Calculated properties

Within LAK, CdGeAs4P2 [P-6m2] (at 12 GPa) is found to have a density of states within about 0.2 eV of the Fermi level of 0.246 states/eV per atom.
TaOTe [Cmmm] was studied in MACE-MPA-0 (machine-learned potential), where its shear modulus (Hill average) equals 37.73 GPa, its Young's modulus (Hill average) equals 102.4 GPa, its Poisson's ratio (Hill average) equals 0.357, its longitudinal speed of sound in a polycrystal equals 4.207 km/s, its transverse speed of sound in a polycrystal equals 1.985 km/s and its elastic Debye temperature equals 250.3 K.
CdZn3S4 [P3m1, No. 156] was studied in GGA-PBE, where its energy of formation equals -0.74 eV per atom.
Within GGA-PBE, Mn6AuGaC2 [P4/mmm, No. 123] is found to have an energy of formation of -0.11 eV per atom.
Within PET-OMat-S (machine-learned potential), Ru3Ir5 [Amm2] is found to have a volume of 14.2 Å³ per atom.
Within WC, CoFe [Cmm2, No. 35] (+4.5% (010) biaxial strain, out-of-plane dimension fixed) is found to have a net moment of 2.21 μB per atom. In experiments on unstrained CoFe (CsCl type (B2), Pm-3m), the saturation moment per atom is 2.35 μB (atomically ordered).
Cd2BiAsS6 [P-31c, No. 163] was studied in GGA-PBE (remark: doubtful: the gap is so narrow that the bands may be inverted), where its mean electron mass equals 0.83 electron masses.
rhombohedral perovskite LaCoO3 was studied in RPBE, where its net moment equals 0.26 μB per atom. When LaCoO3 (phase not stated) is measured, the saturation moment per atom is 0.14 μB (film, 10 K, epitaxially strained on LSAT(111)).
LaScTa2O8 [Cm, No. 8] ((001)-plane biaxial strain: -1%) was studied in GGA-PBEsol, where its computed smallest direct gap equals 3.683 eV.
Within GGA-PBE, Cr2MoO9 [P-3m1, No. 164] (using the W2MoO9 cell parameters) is found to have a mean distance to the nearest neighbour of 1.898 Å and a mean distance from the Cr site to its 6 nearest neighbours of 1.892 Å.
Within GGA-PBE, KSrCO3F [P-6m2, No. 187] ((0001)-plane biaxial strain: +2%) is found to have a volume of 17.3 Å³ per atom. As measured, unstrained KSrCO3F (P-6m2) has a volume of 16.07 Å³/atom (293 K, diffraction).
wurtzite InSb (uniaxial [1-100] strain of -0.8%) was studied in GGA-PBE, where its volume equals 35.9 Å³ per atom. When unstrained InSb (F-43m) is measured, the volume is 33.85 Å³/atom (diffraction).
Ag3ClBr2 [P-3m1, No. 164] was studied in RPBE, where its lowest optical phonon at the zone centre (negative if imaginary) equals 17.62 cm⁻¹.
FeAsS [P2_1/c, No. 14] ([100], [010] shear strain component = +6.75%) was studied in WC (remark: doubtful), where its mean electron mass equals 0.76 electron masses.
CsCl-type CsI [Pm-3m, No. 221] was studied in r²SCAN, where its hole mass (harmonic mean over directions) equals 1.008 m_e and its melting point equals 703.9 K. When it is measured, the melting point is 899 K (ice calorimetry).
β-quartz SiO2 was studied in r2SCAN+rVV10 (remark: doubtful: it includes the strain energy of another functional's geometry), where its energy relative to the C2221 structure equals -7.52 meV/atom.
MgZn3S3Se [R3m, No. 160] (uniaxial [1-100] strain of +1.5%) was studied in mBJ, where its computed band gap equals 3.12 eV.
RbBSe3 [P21/c] was studied in PET-OMAD-S (machine-learned potential), where its volume equals 26.5 Å³ per atom. In experiments on it, the volume is 26.77 Å³/atom (diffraction).
Within GGA-PBE, NaLiMn2S4 [Pm, No. 6] ((001)-plane biaxial strain: -4.5%) is found to have a volume of 19.8 Å³ per atom.
Cd [Fm-3m] was studied in PBE+D3(BJ), where its volume equals 21.4 Å³ per atom. In experiments on Cd (P63/mmc), the volume is 21.59 Å³/atom (diffraction).
Nb3W3Co6Ag [Cm] (+6.75% shear strain between [010] and [001]) was studied in r²SCAN, where its density of states within about 0.4 eV of the Fermi level equals 1.016 states/eV per atom, its energy relative to the unstrained cell equals 18.82 meV/atom and its shear stress equals 6.533 GPa.
Within r²SCAN, SrCoAsO5 [C2, No. 5] is found to have a net moment of 0.17 μB per atom.
GaBP2 [P-4m2] (at 1.5 GPa) was studied in WC, where its computed band gap equals 0.32 eV.
Within GGA-PBE, Lu2HfSiO7 [Cm, No. 8] is found to have a volume of 14.4 Å³ per atom.